PET-OMat-S (machine-learned potential) predicts that RuAsN in Pmn21 has a lowest optical phonon frequency at Γ (imaginary shown as negative) of 148.9 cm-1. DFT (PBEsol) gives ordered In0.75Ga0.25 in Cmmm a bulk elastic modulus of 46 GPa. r2SCAN meta-GGA predicts that indium(I) iodide in Pm-3m has a bulk elastic modulus of 20 GPa. rSCAN gives aluminum niobate in Cmmm a m_e* of 0.90 m_e. PBE+U predicts that KScV2F10 in Pmma has a formation energy from the elements of -3.5 eV per atom. WC predicts that WMoS4 in P2/m has a density of states within about 0.2 eV of the Fermi energy of 0.342 states/eV per atom. PET-OMat-S (machine-learned potential) gives Ga2InN3 in P-3m1 an elastic stiffness coefficient c44 of 98.24 GPa, a Poisson's ratio from the Hill-averaged bulk and shear moduli of 0.264, a longitudinal sound velocity v_l (polycrystalline) of 6.606 km/s, a transverse elastic wave velocity in the polycrystal of 3.743 km/s and a Debye temperature from elastic constants of 559.5 K. MACE-MPA-0 (machine-learned potential) gives CSi9 in R3m an elastic stiffness coefficient c44 of 41.28 GPa, a Poisson's ratio from the Hill-averaged bulk and shear moduli of 0.281, a calculated Vickers hardness (empirical relation) of 6.800 GPa, a longitudinal sound velocity v_l (polycrystalline) of 7.897 km/s, a transverse elastic wave velocity in the polycrystal of 4.357 km/s and a Debye temperature from elastic constants of 546.2 K. rev-vdW-DF2 gives Al2NP in P-6m2 a calculated bandgap energy of 0.4 eV. optB88-vdW gives PtS in P42/mmc (-2% biaxial strain in the (001) plane) a lowest optical phonon frequency at Γ (imaginary shown as negative) of 101.4 cm-1. HSE06@PBE gives ordered AlP0.75As0.25 in Pm ((100) biaxial strain, ε = -0.75%) a calculated bandgap energy of 2.1 eV. DFT (PBEsol) predicts that MnCoSi in Pnma has a density of states within about 0.4 eV of the Fermi energy of 0.736 states/eV per atom, an electron spin polarization in an energy window around E_F of -18.17 % and a largest atomic spin magnetic moment of 2.718 μ_B. In the lab, it shows an ordered moment of 2.6 μB (for Mn, at 4.2 K, by neutron diffraction). DFT (PBEsol) predicts that hexagonal InGaO3 in P63/mmc has a unit-cell parameter a of 3.327 Å, a unit-cell edge length c of 12.04 Å, a density of 6.688 g/cm3 and a mean nearest-neighbour distance of 1.990 Å. Experimentally, it has a = 3.31, c = 12.039 Å (diffraction). r2SCAN meta-GGA gives ordered Sc0.5In0.5N in P3m1 ((0001) biaxial strain, ε = -3%) a V/N of 15 Å^3/atom. HSE06@PBE predicts that CdZnGe2O6 in R3 has a calculated bandgap energy of 3.6 eV. PBE+D3(BJ) gives MoPtS4 in P2/m (remark: without LO-TO splitting) a highest-frequency Γ mode without LO–TO splitting of 352 cm-1. r2SCAN meta-GGA gives a sheet of MnBi2S4 a largest atomic spin magnetic moment of 4.301 μ_B. optB86b-vdW+U predicts that TiMnO4 in Pmn21 (remark: not the ground state) has a magnetization M of 0.5 μB/atom. GFN1-xTB (tight binding) gives ordered In0.5Al0.5P in P-4m2 ((001) biaxial strain, ε = +1.6%) a V/N of 24 Å^3/atom. DFT (PBE) gives ordered Ta0.5Nb0.5N in P-3m1 a formation energy from the elements of -1.0 eV per atom. DFT (PBEsol) gives Lu3ZrTe4 in Pm-3m a calculated bandgap energy of 0.0 eV. DFT-LDA gives Ag2MnSnS4 in I-42m ((001) biaxial strain, ε = +2%) a magnetization M of 0.6 μB/atom. DFT (PBE) gives V2Ru3FeGa2 in Pn-3m a unit-cell parameter a of 5.961 Å. DFT (PBEsol) predicts that Ca2YTaF12 in C222 (cell parameters taken from Sr2YTaF12) has a mean nearest-neighbour distance of 2.100 Å and an average distance from the Ca site to its 10 nearest neighbors of 2.651 Å.